Compound & Symmetry & System & Functional & Remark & Result & experiment \\
\hline
Al$_2$CS & P3m1 & Si-for-Al substitution (4-fold site), on 1 of 18 sublattice sites & PBE+D3 & - & calculated maximum gap around the Fermi energy 1.658 eV; calculated HOMO-LUMO gap 0.000 eV & - \\
W$_2$Ta & Fmmm & neutral vacant Ta site, Ta-rich limit, 36-atom supercell under -1.2% (001) biaxial strain ({110} of the parent cubic lattice) & SevenNet-l3i5 (machine-learned potential) & - & E$_{form}$ 3.16 eV & - \\
AlGa$_2$P$_3$ & P3m1 & neutral P-on-Ga antisite defect (site 2 of 2), 24-atom simulation cell, with respect to the elemental phases & PET-OMat-S (machine-learned potential) & - & E$_{form}$ 2.42 eV & - \\
Al$_2$CoRh & P4/mmm & neutral vacant Rh site, 32-atom simulation cell, with respect to the elemental phases & PBE & - & E$_{form}$ 2.33 eV & - \\
CrB-type SrSi & - & - & SevenNet-0 (machine-learned potential) & - & formation energy per atom -0.47 eV atom⁻¹ & formation enthalpy = -103.4 kJ/mol (powder, 298 K, Knudsen effusion mass spectrometry and weight loss) \\
RuAsP & Pmn21 & (100) surface, 4.4 Å film & HSE06 & doubtful: the step to a band edge, which was taken from another method's bands, may not hold here & calculated bandgap energy 0.00 eV & bulk RuAsP (phase not stated): band gap = 0.8 eV \\
Nb3W3C5 & Cm & - & PBE & - & electronic DOS in a window of about ±0.4 eV centered on the Fermi energy 0.404 states/eV per atom & - \\
MgSnO3 & - & (0001) film, about 10 Å thick, with Cd for the outermost Mg & HSEsol & - & ionization energy 6.89 eV & - \\
(110) CoVSi surface & F$\bar{4}$3m & 9.5 Å thick film & PBEsol & - & vacuum work function 4.53 eV & - \\
(11$\bar{2}$0) HgZnSSe surface & R3m & 4.1 Å thick film & PBEsol & - & specific surface energy 0.25 J/m2 & - \\
(010) Au$_2$O$_3$ surface & Fdd2 & 12.8 Å thick film & PBE & doubtful: it includes the strain energy of another functional's geometry & specific surface energy 1.10 J/m2 & - \\
LaRu4P12 & Im-3 & Co substituting for Ru, 1 in 8 & PBEsol & - & ΔE$_{sub}$ -0.15 eV & - \\
(111) γ′-Co$_3$Ta surface & - & 6.2 Å thick film & PBEsol & - & nearest-neighbor distance averaged over all atoms 2.487 Å; film thickness (nucleus to nucleus) 4.049 Å; shortest nearest-neighbor distance 2.484 Å & - \\
CdMgSSe & R3m & As-for-S substitution, on 1 of 7 sublattice sites & PBEsol & - & total magnetic moment per cell 0.998 μB; maximum spin magnetic moment on a single atom 0.274 μB & - \\
(11$\bar{2}$0) W$_2$TiCN$_2$ surface & P$\bar{6}$m2 & 5.7 Å thick film & r2SCAN & - & calculated bandgap energy 0.00 eV & - \\
TiHfC$_2$ & R$\bar{3}$m & neutral Hf-on-Ti antisite defect, 28-atom simulation cell, with respect to the elemental phases & PBE & - & E$_{form}$ -0.11 eV & - \\
Ba2N & R-3m & - & PBE & - & electronic DOS in a window of about ±0.2 eV centered on the Fermi energy 0.613 states/eV per atom; average band velocity magnitude at E$_F$ 2.806 10⁵ m/s & - \\
Hf$_3$ScN & Cmcm & - & PBE & doubtful: the average over energy may be far from the value at the Fermi level itself, and can even change the other way & electronic DOS in a window of about ±0.4 eV centered on the Fermi energy 0.668 states/eV per atom & - \\
FeB-type TiSi & - & neutral Ti-on-Si antisite defect, 32 atoms per supercell & r2SCAN & - & average outward displacement of the defect's nearest neighbors 0.053 Å; largest host-atom relaxation distance 0.207 Å & - \\
FeNiSb & R3m & neutral vacant Sb site, 24-atom simulation cell, with respect to the elemental phases & BLYP & doubtful: it includes the strain energy of another functional's geometry & E$_{form}$ 2.17 eV & - \\
(100) AlInN$_2$ surface & Pmn2$_1$ & 4.9 Å thick film & HSE06@PBE & - & ionization energy 6.01 eV & - \\
CuNi$_2$Co$_2$ & R$\bar{3}$m & - & MACE-MPA-0 (machine-learned potential) & - & bulk elastic modulus 199 GPa & - \\
(001) CuNi surface & P4/nmm & 7.0 Å thick film & PBEsol & - & N(E$_F$) 1.337 states/eV per atom; spin polarization P close to the Fermi level -68.81 %; maximum spin magnetic moment on a single atom 0.445 μB & - \\
delafossite AgInO2 & R-3m & (11-20) surface, 4.9 Å film & PBEsol & - & nearest-neighbor distance averaged over all atoms 2.041 Å; film thickness (nucleus to nucleus) 3.274 Å; shortest nearest-neighbor distance 2.011 Å & - \\